First-principles data

r-boron nitride (space group R3m) by rev-vdW-DF2 -> calculated band gap 4.05 eV [lab value: optical gap = 5.95 eV (3-layer polytype, 8 K, micro-photoluminescence)]
orthorhombic As<sub>2</sub>Te<sub>5</sub> (space group Fdd2) by SCAN+rVV10 -> hole mass (harmonic mean over directions) 0.439 m_e
Mg2NbPd3 (space group P4/mmm), -1% biaxial strain in the (100) plane by N12 -> density of states within about 0.2 eV of the Fermi level 0.408 states/eV per atom, energy relative to the unstrained cell 2.551 meV/atom, mean in-plane stress, positive in tension -2.456 GPa
hexagonal BP (boron phosphide) (space group P6<sub>3</sub>/mmc) by MS2 -> density of states within about 0.2 eV of the Fermi level 0.235 states/eV per atom, mean Fermi velocity 10.88 10⁵ m/s, energy relative to the zinc blende structure 1428 meV/atom
cubic Ca<sub>3</sub>AlO (space group Pm-3m) by DFT-LDA -> bulk modulus 57 GPa
tetragonal Zr<sub>2</sub>CN (space group I4<sub>1</sub>/amd), constrained to the Ti<sub>2</sub>CN lattice by GGA-PBEsol -> resistivity from phonons at 300 K (in the basal plane) 5.507 μΩ cm, resistivity from phonons at 300 K (along c) 8.323 μΩ cm, electron-phonon coupling constant λ 0.344, electrons' mean free path at 300 K 17.73 nm
orthorhombic In<sub>5</sub>GaP<sub>5</sub>Sb (space group Pmm2) by r²SCAN (remark: doubtful) -> hole mass (harmonic mean over directions) 0.149 m_e
monoclinic Si (silicon) (space group C2/m), +2% strain applied along the [100] axis by PET-OMat-S (machine-learned potential) -> mean lattice thermal conductivity at 300 K 57.34 W/(m K), mean lattice thermal conductivity at 300 K with a single isotope of each element 59.41 W/(m K) [lab value: unstrained Si (diamond, Fd-3m): thermal conductivity = 1.5 W/(cm K)]
tetragonal ZrNi<sub>2</sub>P<sub>2</sub> (space group I4/mmm) by GGA-PBEsol (remark: without LO-TO splitting) -> highest zone-center phonon 447 cm-1
tetragonal LaRhNiGa<sub>2</sub> (space group I-4m2) by PET-OMat-S (machine-learned potential) -> lowest optical phonon at the zone centre (negative if imaginary) 92.31 cm⁻¹
tetragonal IrNiGe<sub>4</sub> (space group P4/mmm) by PBEsol+DMFT -> largest lasting moment of a d shell in the paramagnet 0.042 μB, largest instantaneous moment of a d shell 0.985 μB, mass enhancement of the quasiparticles 1.053
rhombohedral Cd<sub>2</sub>Hg<sub>2</sub>ZnS<sub>5</sub> (space group R3m), biaxially strained by +1.5% in the (0001) plane by r²SCAN -> calculated band gap 0.59 eV
monoclinic Pb<sub>3</sub>CdSe<sub>4</sub> (space group C2/m) by GGA-PBEsol -> transverse speed of sound in a polycrystal 1.710 km/s, elastic Debye temperature 190.3 K
orthorhombic Au<sub>3</sub>Ag<sub>2</sub> (space group Immm) by MVS -> density of states within about 0.2 eV of the Fermi level 0.243 states/eV per atom
tetragonal NaCuMgSnSe<sub>4</sub> (space group I-4) by HSE -> calculated band gap 1.57 eV
marcasite FeS2 (space group Pnnm), -0.75% biaxial strain in the (001) plane by HSE -> calculated band gap 2.35 eV
rhombohedral HgZn<sub>4</sub>Se<sub>2</sub>Te<sub>3</sub> (space group R3m), -2.4% strain applied along the [11-20] axis by Hartree-Fock -> calculated band gap 6.04 eV
tetragonal PtAuAl<sub>4</sub> (space group P4/mmm) by HSE (remark: doubtful: the cell and its end members may not have kept one structure) -> energy of mixing from AuAl2 and PtAl2 in the Fm-3m structure 0.746 meV/atom
rutile SnO2 (space group P42/mnm) by GGA-PBEsol -> mean lattice thermal conductivity at 300 K 36.51 W/(m K), lattice thermal conductivity across the c axis at 300 K 30.91 W/(m K), lattice thermal conductivity along the c axis at 300 K 47.70 W/(m K), mean lattice thermal conductivity at 300 K with a single isotope of each element 38.39 W/(m K) [lab value: thermal conductivity = 0.302 W/(cm K) (ceramic, 310.5 K, 98 wt% SnO2, bulk density 6.56 g/cm3), thermal conductivity = 55 W/(m K) (rutile, in the basal plane), thermal conductivity = 51.4 W/(m K) (tetragonal, single crystal, along c, 298 K, laser flash)]
rhombohedral Au<sub>3</sub>AgZn<sub>4</sub> (space group R-3m), under 20 GPa pressure by PBEsol+D3(BJ) -> calculated band gap 0.00 eV
ferroelectric LiNbO3 (space group R3c) by HSE -> calculated smallest direct gap 5.156 eV, energy relative to the P4mm structure -62.85 meV/atom [lab value: smallest direct gap = 3.8 eV (single crystal, optical absorption)]
orthorhombic HfZr<sub>2</sub>Ru<sub>3</sub>Fe<sub>3</sub>Si<sub>3</sub> (space group Imm2) by TM -> energy of mixing from ZrRuFeSi and HfRuFeSi in the F-43m structure 0.007 meV/atom
rhombohedral InTe (indium monotelluride) (space group R3m) by optB86b-vdW -> volume 35.9 Å³/atom [lab value: InTe (Fm-3m): volume = 29.22 Å³/atom (diffraction)]
tetragonal YAg<sub>3</sub>Ge (space group P4mm) by GGA-PBEsol -> resistivity times mean free path, ρλ (in the basal plane) 14.57 10⁻¹⁶ Ω m², resistivity times mean free path, ρλ (along c) 12.14 10⁻¹⁶ Ω m², Poisson's ratio (Hill average) 0.380
Rb4TeSeS4 (space group Cm) by GGA-PBEsol -> formation energy -0.83 eV/atom
hexagonal Ru<sub>3</sub>Sb (space group P6<sub>3</sub>/mmc) by GGA-PBEsol -> bulk modulus 257 GPa
AlMoPt6 (space group P4/mmm) by PET-OMAD-S (machine-learned potential) -> elastic constant C44 108.0 GPa, Poisson's ratio (Hill average) 0.333, longitudinal speed of sound in a polycrystal 4.559 km/s, transverse speed of sound in a polycrystal 2.281 km/s, elastic Debye temperature 310.5 K
orthorhombic Sc<sub>2</sub>Ru<sub>3</sub>Al (space group Cmmm) by HSE12s -> density of states within about 0.2 eV of the Fermi level 0.482 states/eV per atom
ZrSnTaSe4Te2 (space group Cm) by PET-OMAD-S (machine-learned potential) -> volume 26.5 Å³/atom
rhombohedral RbTlPb<sub>2</sub>Cl<sub>6</sub> (space group R3) by DD-RSH-CAM+SOC -> calculated band gap 3.50 eV
AlB2-type zirconium diboride, biaxially strained by -1% in the (10-10) plane by MS1 -> volume 10.1 Å³/atom [lab value: unstrained ZrB2 (P6/mmm): volume = 10.18 Å³/atom (diffraction)]
tetragonal Mo<sub>3</sub>RhPt<sub>2</sub> (space group P4/mmm) by r²SCAN -> resistivity times mean free path, ρλ (along c) 15.14 10⁻¹⁶ Ω m²